We ran PBEsol on Al2GaPAs2 [Imm2] and found that its volume is 22.0 A^3/atom.
We ran PBE on ferroelectric LiTaO3 [R3c] and found that its volume is 10.8 A^3/atom. Measurements on it find a volume of 10.57 Å³/atom (293 K, diffraction).
When ordered Al0.5Ga0.5As [Cm] is calculated with PBE+D3(BJ), the volume is 23.3 A^3/atom.
We ran MACE-MPA-0 (machine-learned potential) on LaAlTa2O8 [Cm] and found that its volume is 14.8 A^3/atom.
When CsK4 [C2/m] is calculated with PET-MAD-S 1.6 (machine-learned potential), the volume is 81.9 A^3/atom.
When β-Ga2O3 is calculated with revPBE+D3, the volume is 10.9 A^3/atom. Measurements on it find a volume of 10.44 Å³/atom (273 K, diffraction).
When Al2In2PAs2Sb [Pmm2] is calculated with PBE+D3(BJ), the volume is 26.3 A^3/atom.
We ran rev-vdW-DF2 on ordered GeS0.5Se0.5 [P2_1/m] and found that its volume is 22.2 A^3/atom.
We ran PBE on InAl2Sb3 [P3m1] and found that its volume is 32.2 A^3/atom.
We ran PBEsol on Ge2Bi2Te5 [Cm] and found that its volume is 31.3 A^3/atom.
We ran PET-OMAD-S (machine-learned potential) on SnS2 [Fd-3m] and found that its volume is 22.9 A^3/atom.
When IrTe2 [C2/m] is calculated with PET-MAD-S 1.6 (machine-learned potential), the volume is 24.4 A^3/atom. In experiments on IrTe2 (C2), the volume is 23.77 Å³/atom (100 K, diffraction).
When TaNbRe2Si8 [P-1] is calculated with PBE, the volume is 13.9 A^3/atom.
When TaNbO5 [Pmn2_1] is calculated with PBEsol, the volume is 13.8 A^3/atom.
We ran MACE-MPA-0 (machine-learned potential) on ZrSiC2 [P3m1] and found that its volume is 13.6 A^3/atom.
When NaCaLaI6 [P312] is calculated with PBE, the volume is 43.5 A^3/atom.